Simulation summary

When LaScBr4Cl2 (Pm) (-0.75% uniaxial strain along [001]) is calculated with PBEsol (remark: doubtful), the hole effective mass (harmonic mean over directions) is 1.576 mₑ.
When LiCrAsCl (P3m1) is calculated with MACE-MPA-0 (machine-learned potential), the elastic constant C44 is 16.58 GPa, the Poisson's ratio (Voigt–Reuss–Hill average) is 0.303, the vL (polycrystal) is 4.119 km s⁻¹, the polycrystalline transverse sound velocity is 2.191 km s⁻¹ and the elastic-constant Debye temperature TD is 276.7 K.
We ran SevenNet-l3i5+D3(BJ) (machine-learned potential) on Nb2O5 (niobium(V) oxide) (P2/m) and found that its mean atomic volume is 14.3 Å³ per atom. Measurements on Nb2O5 (C2/c) find a volume of 11.91 Å³/atom (diffraction).
When Rb2TaNbO6 (P4/mmm) is calculated with HSE06@PBE, the calculated smallest direct gap is 3.780 eV.
When PdAuAg2 (Pmm2) is calculated with PBEsol, the modulus of rigidity (Hill average) is 43.99 GPa, the Hill Young's modulus EH is 120.4 GPa, the Poisson's ratio (Voigt–Reuss–Hill average) is 0.369, the vL (polycrystal) is 3.979 km s⁻¹, the polycrystalline transverse sound velocity is 1.813 km s⁻¹ and the elastic-constant Debye temperature TD is 241.0 K.
When HfZrO4 (HZO) (Pmmn) (+1% axial strain along [100] at fixed cross-section) is calculated with SevenNet-0 (machine-learned potential), the energy relative to the unstrained structure is 1.181 meV/atom and the axial stress under uniaxial loading (tensile positive) is 3.266 GPa.
When MgPbO3 (R-3) (at 5 GPa) is calculated with r2SCAN, the mean atomic volume is 11.8 Å³ per atom.
We ran PBE on KNaLi2Se2 (P4mm) (+2% biaxial strain in the (001) plane) and found that its static εr is 13.1.
We ran MACE-MPA-0 (machine-learned potential) on Co2AuCu3Sn6 (P312) and found that its mean atomic volume is 19.2 Å³ per atom.
When LiOH (lithium hydroxide) (P4/nmm) is calculated with PBE+D3(BJ), the calculated smallest direct gap is 4.372 eV.
We ran r2SCAN on HfTaC2 (Cm) and found that its mean atomic volume is 11.7 Å³ per atom.
When Pb3S2Se (I4/mmm) is calculated with r2SCAN, the mean atomic volume is 27.6 Å³ per atom.
We ran PBE on AuZn2Sn2 (Ccc2) (+1.5% axial strain along [010] at fixed cross-section) and found that its DOS within ~0.2 eV of EF is 0.397 states/eV per atom and its axial stress under uniaxial loading (tensile positive) is 1.160 GPa.
We ran PBE on monoclinic lithium metatitanate (+2% isotropic strain within the (100) plane) (remark: doubtful) and found that its effective mass of electrons is 1.82 mₑ.
We ran rev-vdW-DF2 on Ge2O3 (Cmcm) and found that its calculated electronic band gap is 2.29 eV.
We ran r2SCAN+SOC on ThRu2Ge2 (I4/mmm) (remark: doubtful: it includes the strain energy of another functional's geometry) and found that its heat of formation is -0.75 eV/atom.
When AgCu2AuSn2 (I4mm) is calculated with PBEsol, the length of lattice vector a is 4.114 angstrom, the lattice parameter c is 12.64 angstrom, the D_calc is 10.39 g/cm³ and the average distance from each atom to its closest neighbor is 2.674 angstrom.
When HfZrTi2N4 (Pmmm) is calculated with PBEsol, the calculated electronic band gap is 0.00 eV.
When NbTaCSi (R3m) (pressurized to 2.5 GPa) is calculated with r2SCAN, the DOS within ~0.2 eV of EF is 0.631 states/eV per atom and the average band velocity magnitude at EF is 5.146 10⁵ m/s.
We ran WC on TiZrC2 (P4/mmm) and found that its DOS within ~0.2 eV of EF is 0.157 states/eV per atom and its average band velocity magnitude at EF is 4.826 10⁵ m/s.
We ran TPSS on WP (tungsten phosphide) (P-6m2) (+3% (0001) biaxial strain, out-of-plane dimension fixed) and found that its DOS within ~0.2 eV of EF is 0.456 states/eV per atom and its average band velocity magnitude at EF is 5.962 10⁵ m/s.
We ran vdW-DF-cx on PtMoSe2Te2 (Pm) and found that its DOS within ~0.2 eV of EF is 0.698 states/eV per atom.
We ran r2SCAN on zinc-blende SiGe (F-43m) (shear strain of +2.25% between the [110] and [001] directions) and found that its calculated electronic band gap is 0.66 eV. As measured, Si0.5Ge0.5 (alloy, amorphous) has an optical gap of 1.43 eV (film, hydrogenated a-Si,Ge:H, about 50 at.% Ge, magnetron sputtered, Tauc plot).
We ran rSCAN on SnGeSiN4 (Pm) (+4.5% isotropic strain within the (100) plane) and found that its effective mass of electrons is 0.23 mₑ.